DFT results

Formula & Space group & Case & Method & Remark & Result & experiment \\
\hline
GaTiSbO6 & P21/c & - & r²SCAN+rVV10 & - & calculated E$_{g}$ (direct) 2.14 eV & - \\
Fe$_{5}$Al$_{6}$Si$_{2}$ & I-43m & double counting: fixed, bands: r2scan, kelvin: 600 & r²SCAN+DMFT at 600 K with a fixed double counting, paramagnetic & - & calculated paramagnetic-phase band gap from dynamical mean-field theory 0.0 eV; largest long-lived local moment along one axis in paramagnetic DMFT 0.90 μ_B; largest single-axis instantaneous local moment from dynamical mean-field theory 1.88 μ_B & - \\
ScGa2N3 & Cmc21 & - & r²SCAN & - & V/N 12.3 Å³ per atom & - \\
Pd$_{2}$HfO$_{6}$ & Pmn2$_{1}$ & - & r²SCAN & - & calculated E$_{g}$ (direct) 0.94 eV & - \\
SrCaSc$_{2}$O$_{5}$ & C2/m & - & r²SCAN & - & ΔE$_{f}$ -3.53 eV/atom & - \\
CoGaAl & P2/m & - & r²SCAN & - & density ρ 5.99 g/cm3; ΔE vs. competing phases 41 meV per atom; E$_{coh}$ per atom 4.04 eV/atom; N(E$_{F}$) 0.27 per eV per atom & - \\
Sr5GeP2 & Pna21 & - & r²SCAN & - & net spin moment 0.00 μ_B/atom & - \\
CaLaIn$_{4}$ & Imm2 & - & r²SCAN & - & density ρ 6.32 g/cm3; ΔE vs. competing phases 37 meV per atom; E$_{coh}$ per atom 3.20 eV/atom; N(E$_{F}$) 0.52 per eV per atom & - \\
Ba$_{2}$V$_{4}$As$_{3}$Te & P4/mmm & - & r²SCAN & - & largest atom-resolved magnetic moment 1.68 μ_B; magnetisation μ$_{0M}$ 0.00 T; magnitude of the spin polarisation P at the Fermi energy 0.00 %; E(lowest non-FM order) − E(FM) -161 meV per magnetic atom & - \\
Gd$_{2}$SnO$_{4}$ & P2$_{1}$/c & - & r²SCAN+rVV10 & the magnetic order is undecided & largest atom-resolved magnetic moment 6.86 μ_B; magnetisation μ$_{0M}$ 0.00 T; E(lowest non-FM order) − E(FM) -3 meV per magnetic atom & - \\
LuFe2Zn4 & I4/mmm & - & r²SCAN & - & density ρ 8.79 g/cm3; E$_{coh}$ per atom 2.96 eV/atom; N(E$_{F}$) 0.536 per eV per atom & - \\
MnV$_{4}$O$_{5}$ & Cmcm & - & r²SCAN+U & - & V/N 10.2 Å³ per atom & - \\
SrTiO & P2/c & - & r²SCAN & - & V/N 17.4 Å³ per atom & - \\
Ti$_{3}$W$_{4}$B$_{8}$ & P4$_{2}$mc & - & r²SCAN & - & net spin moment 0.00 μ_B/atom & - \\
MnPdGa & P6$_{3}$/mmc & - & r²SCAN & - & net spin moment 1.35 μ_B/atom & - \\
vanadium nitride & P6$_{3}$/mmc & - & r²SCAN & - & V/N 10.2 Å³ per atom & VN (Fm-3m): volume 8.77 Å³/atom (diffraction) \\
YCoNi4 & F-43m & - & r²SCAN & - & largest atom-resolved magnetic moment 1.91 μ_B; magnetisation μ$_{0M}$ 0.50 T; magnitude of the spin polarisation P at the Fermi energy 73 %; E(lowest non-FM order) − E(FM) 99 meV per magnetic atom & - \\
SnTa$_{4}$WO$_{14}$ & Cc & no spin & r²SCAN+rVV10 & - & V/N 12.3 Å³ per atom & - \\
Mg$_{3}$SbP & C2/m & - & HSE06+D3 & - & net spin moment 0.00 μ_B/atom & - \\
Th$_{2}$TcCo$_{3}$ & C2/m & - & r²SCAN & - & largest atom-resolved magnetic moment 1.59 μ_B; magnetisation μ$_{0M}$ 0.18 T; magnitude of the spin polarisation P at the Fermi energy 17 %; E(lowest non-FM order) − E(FM) -27 meV per magnetic atom & - \\
Li$_{2}$FeF$_{4}$ & P4/mmm & - & r²SCANh & - & largest atom-resolved magnetic moment 3.49 μ_B; magnetisation μ$_{0M}$ 0.00 T; E(lowest non-FM order) − E(FM) -50 meV per magnetic atom & - \\
AlTi3N5 & C2/m & - & r²SCAN & - & net spin moment 0.00 μ_B/atom & - \\
SrCoN & Cmcm & - & HSE & - & largest atom-resolved magnetic moment 1.72 μ_B; magnetisation μ$_{0M}$ 0.00 T & - \\
CuCoSe$_{2}$ & P-42m & - & r²SCAN & - & calculated band-gap energy 0.00 eV & - \\